Simulation summary

| compound | space group | system | method | volume [Å^3/atom] | measured |
|---|---|---|---|---|---|
| ZnGeP2 | Fdd2 | - | HSE06 | 20.1 | ZnGeP2 (I-42d): volume = 20.05 Å³/atom (diffraction) |
| L12 TaRh3 | Pm-3m | - | PET-OMat-S (machine-learned potential) | 14.7 | volume = 14.38 Å³/atom (diffraction) |
| cubic Laves phase HfMo$_2$ | - | - | r²SCAN | 17.9 | volume = 17.97 Å³/atom (diffraction) |
| rhombohedral SrBiFeNbO$_6$ | R3, no. 146 | -0.75% biaxial strain parallel to (0001) | GGA-PBEsol | 12.7 | - |